Computed values

| formula | space group | case | functional | result | measured |
|---|---|---|---|---|---|
| In2PAs | P-4m2, #115 | +0.5% (001) biaxial strain | GGA-PBEsol | lattice parameter a 4.245 Å; unit-cell parameter c 5.936 Å; mass density 5.210 g/cm³; average nearest-neighbor distance 2.576 Å; minimum first-shell coordination distance d_min of In 2.562 Å; largest In–ligand distance in the first coordination shell 2.618 Å | - |
| W4Se5Te3 | P3m1, #156 | +0.75% (0001) biaxial strain | PBE+D3(BJ) | lattice parameter a 3.385 Å; unit-cell parameter c 26.22 Å; mass density 9.655 g/cm³; average nearest-neighbor distance 2.592 Å; minimum first-shell coordination distance d_min of Se 2.548 Å; largest Se–ligand distance in the first coordination shell 2.558 Å | - |
| FeNi | Pmmn, #59 | +2% (001) biaxial strain | GGA-PBEsol | net spin moment 1.58 μB per atom | unstrained Fe0.5Ni0.5 (alloy, Fm-3m): saturation moment per atom = 1.69 μB (experimental value quoted from Swartzendruber et al.) |
| gallium(III) antimonide | R-3m, #166 | P = 2 GPa | GGA-PBEsol | atomic volume 27.7 Å^3/atom | - |
| SnZn2GeO6 | R3, #146 | - | PBEsol+D3(BJ) | me* 0.20 m0 | - |
| WMoTe4 | - | sheet | revPBE | ionization energy 4.70 eV | - |
| HgCdSeTe | P3m1, #156 | - | GGA-PBEsol | atomic volume 31.6 Å^3/atom | - |
| SnHfSi2O8 | Pm, #6 | +2% (001) biaxial strain | GGA-PBEsol | directionally averaged hole effective mass (harmonic mean) 1.682 m0; strain-induced change in total energy 7.896 meV per atom; avg. in-plane stress (+ = tension) 6.537 GPa | - |
| KTeSeO6 | Imma, #74 | - | GGA-PBE | mass density 4.379 g/cm³; average nearest-neighbor distance 2.054 Å; lattice parameter a 7.061 Å; b lattice parameter 7.245 Å; unit-cell parameter c 10.13 Å; mean K-site bond distance (CN = 6) 3.054 Å | - |
| cubic caesium lead bromide | Pm-3m, #221 | - | GW (G0W0 from LDA) | calculated min. direct gap 2.528 eV | - |
| RuNi2Co | P3m1, #156 | - | MACE-MPA-0 (machine-learned potential) | atomic volume 11.8 Å^3/atom | - |
| AuSbS2 | R-3m, #166 | - | GGA-PBE | electronic DOS in a window of about ±0.2 eV centered on the Fermi energy 0.291 states/eV per atom; average band velocity magnitude at EF 7.126 10⁵ m/s | - |